[r2SCAN] Sn2SbTe [R-3m]: net magnetic moment μ = 0.00 μ_B/atom
[r2SCAN] Be2Mn2Al3Rh5Se16 [P2/m]: upshift of the highest-wavenumber Raman line at 1% compressive linear strain = 28.0 1/cm
[r2SCAN] TiO2-OI: net magnetic moment μ = 0.00 μ_B/atom
[r2SCAN] NiAs-type PtPb, (20-21) slab: vacuum work function = 4.24 eV
[r2SCAN] YTa3O9 [P2_1/m], (10-2) slab: γ_surf = 0.91 J/m²
[r2SCAN] BiMg2Sc3S8 [R-3m]: computed VBM–CBM gap = 1.60 eV
[r²SCAN+U] NiTi(BO3)2 [R-3]: net magnetic moment μ = 0.00 μ_B/atom
[r2SCAN] Re4Al3 [R-3], (11-20) slab: γ_surf = 2.07 J/m²
[r2SCAN] Sc2HfB6 [P6/mmm], (11-26) slab: vacuum work function = 3.75 eV
[r2SCAN] MgCo2O4 [Pnma], (100) slab, spin-unpolarized: γ_surf = 1.69 J/m²
[r2SCAN] Zr2CoNiGeSb [I2_12_12_1]: net magnetic moment μ = 0.00 μ_B/atom
[perturbation theory (r²SCAN)] Rb2GaAlSn4 [Cc], temperature: 600, bands: hse06, carriers: holes, doping: 19: ε_∞ (AMSET input) = 19.9
[r²SCAN, of the electrons alone, at long wavelengths] MgAl2Ti3O10 [P-1]: Δn = 0.115, refractive index (RI) = 2.162
[r2SCAN] Na8Li(CN2)3(N3)3 [P4/mmm]: ε_∞ = 2.61, min. optical phonon freq. = -35 1/cm, highest zone-centre phonon wavenumber with the longitudinal-optical (LO) correction = 2158 1/cm
[HSE06] Ag3Au3Ta2Te8 [R3m]: computed smallest direct gap = 2.03 eV
[r2SCAN] MgPd2Ag [I4/mmm], (213) slab: vacuum work function = 4.26 eV
[r2SCAN] CdSbAs [Pna2_1]: density = 5.39 g cm⁻³, decomposition energy ΔE_d (compound minus competing phases) = 5 meV/atom, cohesive energy (E_coh) = 2.27 eV atom⁻¹
[r²SCAN+U] Ca3VO4 [Pm-3m], temperature: 300: proportion of heat-carrying phonon scattering due to four-phonon processes at room temperature in r2SCAN+U = 14 %, MFP above which phonons contribute half of κ_L at room temperature from the Boltzmann transport equation with r²SCAN+U = 177.3 nm
[r²SCAN+rVV10, with independent particles] C40 TaSi2: imaginary refractive index k of the film at 365 nm = 2.69, real part of the film's complex refractive index at 365 nm = 3.96
[HSEsol] AgInTe2 chalcopyrite: net magnetic moment μ = 0.00 μ_B/atom
[r2SCAN] WN2 [Fd-3m], (100) slab: γ_surf = 1.10 J/m²
[r2SCAN] HfTi2O6 [Pbcn]: net magnetic moment μ = 0.00 μ_B/atom
[r²SCAN+rVV10] Nb2Se9 [P-1]: density = 5.21 g cm⁻³, decomposition energy ΔE_d (compound minus competing phases) = -6 meV/atom, cohesive energy (E_coh) = 4.03 eV atom⁻¹
[HSE06] Na4Pd2TeSe2S [Cm]: computed smallest direct gap = 2.06 eV
[HSE06] alpha-PbO: computed smallest direct gap = 3.23 eV [experiment: smallest direct gap = 2.84 eV (300 K, optical absorption)]
[r²SCAN+rVV10] Cs2CdGeSe4 [C2/c], (11-2) slab: γ_surf = 0.29 J/m²
[r2SCAN] Pa2PbC [P4/nmm]: atomic volume = 22.6 Å³ per atom
[r2SCAN] Na4GaVO4 [R-3m]: average 700–1350 nm optical absorption per particle volume for a small spherical nanoparticle in water = 36.2 μm² per μm³, average 400–700 nm optical absorption per particle volume for a small spherical nanoparticle in water = 14.8 μm² per μm³
[r2SCAN] Li3Al [Pm-3m]: net magnetic moment μ = 0.00 μ_B/atom
[r2SCAN] Ti2Ru4BeSi [I41/amd], (105) surface: γ_surf = 2.58 J/m²
[r2SCAN] Ba4LaO5 [I4], (001) slab: γ_surf = 0.43 J/m²
[r²SCAN+U] FeAuO2 [P42/mcm]: atomic volume = 15.3 Å³ per atom